Simulation summary

* Cr3GaN (space group Pm-3m), on the lattice of Co3GaN: GGA-PBEsol lowest ω$_{opt}$(Γ) (< 0 if imaginary) 124.6 1/cm
* HfZrCa$_2$O$_6$ (space group I4/m): SevenNet-l3i5 (machine-learned potential) lowest ω$_{opt}$(Γ) (< 0 if imaginary) -169.4 1/cm
* SnGeSiTe$_6$ (space group Cc): SevenNet-0 (machine-learned potential) (remark: doubtful: it relaxed to a cell whose proportions differ from the given one's by over 8%) polycrystalline shear modulus in the Voigt-Reuss-Hill approximation 4.40 GPa, Young's modulus (Voigt–Reuss–Hill average) 11.04 GPa, ν$_H$ 0.255, longitudinal sound speed in the polycrystalline material 1.658 km s⁻¹, transverse wave speed c$_T$ in a polycrystalline solid 0.951 km s⁻¹, Θ$_D$ (elastic) 94.07 K
* NaTaSO2 (space group P4/mmm), -1% biaxial strain in the (110) plane: GW (G₀W₀@PBE) calculated lowest direct bandgap 2.277 eV
* ferruccite (NaBF4) (space group Cmcm): SevenNet-0+D3(BJ) (machine-learned potential) formation energy from the elements -2.95 eV per atom; vs experimental value: formation enthalpy = -1845 kJ/mol (298 K, Kubaschewski's thermochemical tables)
* Al$_4$GaAs$_5$ (space group I$\bar{4}$): PET-OMAD-S+D3(BJ) (machine-learned potential) lowest ω$_{opt}$(Γ) (< 0 if imaginary) 92.03 1/cm
* InScN$_2$ (space group P4/mmm), in the unit cell of ScGaN$_2$: GGA-PBEsol (remark: without LO-TO splitting) highest phonon wavenumber at q = 0 (without LO–TO splitting) 631 1/cm
* LaH3 (space group Fm-3m), +1% uniaxial strain along [110], other dimensions held: GGA-PBE (remark: doubtful) lowest ω$_{opt}$(Γ) (< 0 if imaginary) 215.1 1/cm
* PbGa2H2 (space group P-3m1): PET-OMat-S (machine-learned potential) single-crystal elastic constant C44 17.82 GPa, ν$_H$ 0.385, longitudinal sound speed in the polycrystalline material 2.731 km s⁻¹, transverse wave speed c$_T$ in a polycrystalline solid 1.181 km s⁻¹, Θ$_D$ (elastic) 156.8 K
* YLuO3 (space group P3m1): revPBE average volume per atom 13.7 Å^3/atom
* Al$_2$AsSb (space group P$\bar{4}$m2): r²SCAN formation energy from the elements -0.41 eV per atom
* NbCsF$_6$ (space group R$\bar{3}$), uniaxial [0001] strain of -1.5%: GGA-PBEsol (remark: doubtful) average volume per atom 18.5 Å^3/atom; vs experimental value: unstrained NbCsF6 (R-3): volume = 18.22 Å³/atom (diffraction)
* fcc Pd: GGA-PBE single-crystal elastic constant C44 69.21 GPa; vs experimental value: C44 = 71.37 GPa (single crystal, 293 K, ultrasonic)
* IrCoSc$_2$O$_6$ (space group C2/m): GGA-PBE average volume per atom 10.6 Å^3/atom
* Sn$_3$GeO$_8$ (space group I$\bar{4}$2m), at 10 GPa: GGA-PBEsol average volume per atom 10.4 Å^3/atom
* stannite-type ZnCu$_2$GeTe$_4$, under biaxial strain of -1% in the (100) plane: PET-OMat-S (machine-learned potential) strain energy 1.157 meV/atom, direction-averaged in-plane stress σ$_{ip}$ (positive for tension) -0.649 GPa
* AgH4GaO4 (space group P2/m), at 1 GPa: PBE+D3(BJ) average volume per atom 8.9 Å^3/atom
* Al$_2$InP$_3$ (space group P3m1), uniaxial [1$\bar{1}$00] strain of -1%: GGA-PBE static dielectric constant ε$_0$ 11.5
* GeSi$_2$O$_6$ (space group C222), at 6 GPa: r²SCAN calculated lowest direct bandgap 5.453 eV
* Zn$_3$MgO$_4$ (space group P3m1), under biaxial strain of +3% in the (0001) plane: PBE+D3(BJ) calculated band gap E$_g$ 1.13 eV; vs experimental value: Zn3MgO4 (alloy, P63mc): band gap = 3.83 eV (film, optical absorption)
* Ni$_6$PtMn (space group P4/mmm): MACE-MPA-0 (machine-learned potential) polycrystalline shear modulus in the Voigt-Reuss-Hill approximation 92.11 GPa, Young's modulus (Voigt–Reuss–Hill average) 238.9 GPa, single-crystal elastic constant C11 279.1 GPa, single-crystal elastic constant C12 159.8 GPa, single-crystal elastic constant C13 155.7 GPa, single-crystal elastic constant C33 264.2 GPa
* Cu$_2$Na (space group Fd$\bar{3}$m): GGA-PBEsol density of electronic states g(E) within roughly 0.2 eV on either side of the Fermi level 0.276 states/eV per atom, polycrystalline shear modulus in the Voigt-Reuss-Hill approximation 37.30 GPa, Young's modulus (Voigt–Reuss–Hill average) 94.92 GPa, single-crystal elastic constant C11 112.9 GPa, single-crystal elastic constant C12 47.87 GPa, single-crystal elastic constant C44 40.88 GPa
* Hg$_7$S$_4$Se$_3$ (space group R3m): PET-MAD-S 1.6+D3(BJ) (machine-learned potential) average volume per atom 27.2 Å^3/atom
* TiSr$_2$N$_2$Br$_2$ (space group I4/mmm): SevenNet-0 (machine-learned potential) (remark: doubtful: it relaxed to a cell whose proportions differ from the given one's by over 8%) bulk elastic modulus 28 GPa
* ZnNaHBr$_2$ (space group Pmmm): PBEsol+D3(BJ) average volume per atom 18.8 Å^3/atom
* SnSi$_3$ (space group P$\bar{4}$m2): GW (G₀W₀@LDA) calculated band gap E$_g$ 0.61 eV
* zinc-blende AlAs: PBE0@PBE calculated band gap E$_g$ 2.78 eV; vs experimental value: band gap = 2.15 eV (zincblende, 298 K)
* L10 PtNi (space group P4/mmm): AM05 net spin moment 0.54 μB per atom; vs experimental value: Ni0.5Pt0.5 (alloy, Fm-3m): saturation moment per atom = 0.22 μB (average moment per atom)
* Sn$_2$Ge$_2$SeTe$_3$ (space group Pm), under biaxial strain of +1% in the (001) plane: PBE0@PBE calculated band gap E$_g$ 1.49 eV
* InSc$_2$YN$_4$ (space group I$\bar{4}$m2): PET-OMat-S (machine-learned potential) single-crystal elastic constant C44 125.2 GPa
* SnSiO$_4$ (space group Cmmm): GGA-PBEsol maximum distance from Sn to its first-shell neighbors 2.079 angstrom
* ZnGeN$_2$ (space group R3m): GGA-PBEsol unit-cell edge length a 3.183 angstrom, c lattice constant 15.76 angstrom, D$_{calc}$ 5.981 g/cm³, mean nearest-neighbour distance 1.873 angstrom, shortest Zn–neighbor distance in the first coordination shell 1.959 angstrom, maximum distance from Zn to its first-shell neighbors 2.080 angstrom